Q: What does DFT-r2SCAN give for MnPtSe3S (Pm)?
A: The maximum local spin moment is 3.355 Bohr magnetons.

Q: What does DFT-r2SCAN give for Mo2FeKO8 (P-3)?
A: The maximum local spin moment is 4.076 Bohr magnetons.

Task: estimate the DFT-HSE06 result for the (11-20) surface of PdNiF2 (R-3m) (8.6 Å film).
Answer: maximum local spin moment 1.763 Bohr magnetons

Task: estimate the BEEF-vdW result for PuK2Cl6 (C2/m).
Answer: maximum local spin moment 4.329 Bohr magnetons

Q: What does DFT-HSE06 give for BiCoTlCl6 (P312)?
A: The maximum local spin moment is 2.736 Bohr magnetons.

Q: What does DFT-PBEsol give for the (11-20) surface of RaRhF6 (R-3m) (3.8 Å film)?
A: The maximum local spin moment is 0.588 Bohr magnetons.

Task: estimate the MS0 result for SnMnAgTlBr6 (R3).
Answer: maximum local spin moment 4.529 Bohr magnetons

Task: estimate the TASK result for the (11-20) PtMnBaO6 surface (P312) (slab thickness = 7.7 Å).
Answer: maximum local spin moment 3.037 Bohr magnetons

Q: What does DFT-r2SCAN give for the (0 1 0) MoFeCa2O6 surface (P21/c) (slab thickness = 5.5 Å)?
A: The maximum local spin moment is 3.488 Bohr magnetons.

Task: estimate the DFT-r2SCAN result for a neutral Ti vacancy (next to 2 C and 4 N) in CrTiCN (P-1) (32-atom cell) (remark: doubtful: the cells may differ in a second way, such as a distortion that only some of them made, so their differences needn't come from the stated change).
Answer: maximum local spin moment 2.332 Bohr magnetons

Q: What does r2SCAN+rVV10 give for the (1 0 0) MnTl2SiSe4 surface (I-42m) (slab thickness = 11.9 Å) (remark: not the ground state)?
A: The maximum local spin moment is 4.486 Bohr magnetons.

Q: What does DFT-PBEsol give for an In_{Si} center in Al2Fe5Si (Fmmm) (sublattice concentration 1/4)?
A: The maximum local spin moment is 2.134 Bohr magnetons.

Task: estimate the r2SCAN+rVV10 result for a Fe_{Zn} center in ZnGeO3 ilmenite (sublattice concentration 1/8).
Answer: maximum local spin moment 3.555 Bohr magnetons

Task: estimate the DFT-r2SCAN result for Gd2Cl3 (C2/m).
Answer: maximum local spin moment 7.042 Bohr magnetons
In the lab, Gd2Cl3 (phase not stated) shows an ordered moment of 5.5 μB (single crystal, for Gd, Gd1 site (octahedra bases), not saturated at 14.5 K, neutron diffraction).

Q: What does DFT-PBEsol give for In2NiSc3 (P4/mmm) (remark: doubtful)?
A: The maximum local spin moment is 0.249 Bohr magnetons.

Task: estimate the DFT-HSE06 result for a (010) film of Mn2GeO4 (about 14 Å thick, with cobalt in place of the outermost manganese).
Answer: maximum local spin moment 4.352 Bohr magnetons

Task: estimate the r2SCAN+rVV10 result for a v_{In}^× center (site 3 of 3) in Al2In3P4Sb (Cm) (30-atom supercell).
Answer: maximum local spin moment 0.465 Bohr magnetons

Task: estimate the DFT (LDA) result for the (10-10) CrLiRb2Br6 surface (P-3m1) (slab thickness = 6.3 Å).
Answer: maximum local spin moment 2.892 Bohr magnetons

Q: What does HSEsol give for FeLa (R-3m) (remark: doubtful: the result may owe much to the strain of another method's geometry)?
A: The maximum local spin moment is 2.784 Bohr magnetons.

Q: What does DFT (LDA) give for wolframite-type MoNiO4 (P2/c) (remark: not the ground state)?
A: The maximum local spin moment is 1.449 Bohr magnetons.
In the lab, MoNiO4 (C2/m) shows an ordered moment of 1.45 μB (for Ni, 1.5 K, neutron powder diffraction).

Task: estimate the DFT-HSE06 result for the (0001) surface of NaMnCl3 (R-3) (12.3 Å film) (remark: doubtful: the result may have an error that comes from the set-up or the analysis).
Answer: maximum local spin moment 4.612 Bohr magnetons

Q: What does PBEsol+SOC give for OsLiF6 (R-3)?
A: The maximum local spin moment is 2.015 Bohr magnetons and the largest orbital moment magnitude on any atom is 0.155 Bohr magnetons.

Task: estimate the DD-RSH-CAM result for a Co_{Fe} center in calcite-type FeBO3 (R-3c) (sublattice concentration 1/8).
Answer: maximum local spin moment 4.435 Bohr magnetons

Task: estimate the r2SCAN+D3(BJ)-ATM result for the (11-20) MoBaF6 surface (R-3m) (slab thickness = 11.2 Å).
Answer: maximum local spin moment 1.256 Bohr magnetons